First-principles data

Compound; Symmetry; System; Functional; Remark; Result; measured
orthorhombic indium orthovanadate; -; -; revPBE+D3; -; "elastic modulus C33 137 GPa; elastic modulus C44 43.4 GPa; elastic modulus C66 33.8 GPa"; -
rock-salt PbTe; Fm-3m; on the r2SCAN+rVV10 structure; G0W0@r2SCAN, plus r2SCAN's shift by spin-orbit coupling; -; calculated minimum direct band gap 0.30 eV; smallest direct gap = 0.32 eV (rocksalt, 300 K)
NaCl-type argentous fluoride; -; -; r2SCANh; without LO-TO splitting; maximum zone-center phonon frequency (no LO-TO splitting) 190 cm^-1; zone-centre TO phonon = 176 cm⁻¹ (low temperature)
monoclinic LaSbS₂Br₂; P2₁/c, no. 14; -; HSE06, corrected for spin-orbit coupling; -; calculated minimum direct band gap 3.12 eV; -
trigonal CsNO₃ (caesium nitrate); P3₁, no. 144; -; PBE0; -; average volume per atom 18 Å³/atom; volume = 17.70 Å³/atom (diffraction)
hexagonal AgGdGe; P-62m, no. 189; -; r²SCAN; -; spin moment at the Gd site 7.10 μ_B; -
Ca4GdO(BO3)3; Cm; -; BLYP; -; calculated E_gap 3.0 eV; -
MnSO4; Cmcm; -; vdW-DF-cx; -; calculated E_gap 2.4 eV; -